First-principles data

Au2CuIn [No. 123] | PET-OMAD-S (machine-learned potential) | cell volume per atom: 16.7 Å³ per atom
BaCaSeTe [No. 160] | hybrid DFT (HSE06) | cell volume per atom: 34.3 Å³ per atom
AlAs2BiGa2 [No. 156] | WC | theoretical VBM–CBM gap: 0.00 eV
Sr2Ge3O8 [C2/m] | DFT (LDA) | theoretical minimum direct energy gap: 3.035 eV
Hf2NbS8Zr [No. 156], -0.8% [1-100] uniaxial strain | rev-vdW-DF2 | cell volume per atom: 21.3 Å³ per atom
Al3As2B3N4 [No. 38] | rev-vdW-DF2 | E_form: -0.27 eV per atom
Hf5MoCo4 [P4/mmm] | PBEsol+DMFT | maximum dynamically screened moment of a d shell in the paramagnetic state: 0.516 μ_B | maximum instantaneous local moment of a d shell: 1.747 μ_B | mass enhancement m*/m: 1.635
Ti4PtGa [I422], on the lattice of Zr4PtGa | DFT (r2SCAN) | mean nearest-neighbour (NN) spacing: 2.810 Å | average of the 15 shortest interatomic distances from the Ti site: 3.262 Å
Na2Se4SiSr [No. 121] | DFT (PBEsol) (remark: without LO-TO splitting) | ω_max(Γ): 402 cm⁻¹
CoIr2W [No. 38] | DFT (PBEsol) | cell volume per atom: 13.4 Å³ per atom
Mo3Nb2Ta [No. 139], I4/mmm-type order, 67% pairs of dissimilar atoms | r2SCAN+SOC | N(E) within ~0.4 eV of E_F: 0.695 states/eV per atom
BMg2Pt4 [No. 65] | DFT (PBEsol) | lowest zone-center optical phonon frequency (negative if imaginary): 29.85 cm⁻¹
N3Nb2V [No. 155], [1-100] axis strained by +2.4%, remaining dimensions unchanged | PET-MAD-S 1.6 (machine-learned potential) | strain-induced change in total energy: 9.481 meV/atom | uniaxial tensile stress (negative in compression): 12.30 GPa
HgI [I4/mmm] | HSE06+D3 | a: 5.048 Å | cell parameter along the c axis: 11.70 Å | theoretical density: 7.296 g/cc | mean nearest-neighbour (NN) spacing: 2.679 Å | shortest Hg nearest-neighbour distance: 2.624 Å | longest Hg bond length in the first coordination shell: 2.733 Å [expt.: a = 4.897, c = 11.649 Å (single crystal, 150 K, single-crystal X-ray diffraction), density = 7.7 g/cm³ (tetragonal, 298 K)]
Al3Fe2RhTa3 [No. 189] | MACE-MPA-0 (machine-learned potential) | Hill shear modulus: 61.65 GPa | VRH Young's modulus: 166.5 GPa | stiffness matrix element C11: 259.5 GPa | stiffness matrix element C12: 147.0 GPa | stiffness matrix element C13: 160.0 GPa | stiffness matrix element C33: 221.2 GPa
Pd2Sc3Sn4 [No. 174] | AM05 | N(E) within ~0.2 eV of E_F: 0.744 states/eV per atom
GaIn3PSb3 [No. 6], with the lattice vectors of In3GaAsSb3 | r2SCAN+D3(BJ) | theoretical VBM–CBM gap: 0.00 eV
As4CdGe2Sn [No. 1] | DFT (r2SCAN) | theoretical density: 5.484 g/cc | mean nearest-neighbour (NN) spacing: 2.519 Å | a: 7.006 Å | b-axis lattice constant: 7.825 Å | cell parameter along the c axis: 12.40 Å | average of the 4 shortest interatomic distances from the Sn site: 2.685 Å
TiSi3O8 [P2/m], +1.5% biaxial strain in the (001) plane, other dimensions held | optB88-vdW | CBM effective mass: 1.09 m₀
NiTa2Cl12 [P-1] | r2SCAN+rVV10 | theoretical density: 4.011 g/cc | mean nearest-neighbour (NN) spacing: 2.335 Å | a: 6.015 Å | b-axis lattice constant: 6.496 Å | cell parameter along the c axis: 10.59 Å | average Cl-site bond length (first coordination sphere): 2.382 Å
HfN2OTi [No. 107] | LDA+U (remark: doubtful) | CBM effective mass: 0.34 m₀
AgCo2Cu2 [No. 107] | DFT (r2SCAN) | magnetic moment: 0.72 Bohr magnetons per atom
S2Se4SnZr2 [No. 156] | rev-vdW-DF2 (remark: doubtful: the gap is so narrow that the bands may be inverted) | CBM effective mass: 0.45 m₀
BaIn2O4 [P21/m], +1.6% biaxial strain in the (100) plane, other dimensions held | DFT (r2SCAN) | mean nearest-neighbour (NN) spacing: 2.254 Å | shortest In nearest-neighbour distance: 2.156 Å | longest In bond length in the first coordination shell: 2.274 Å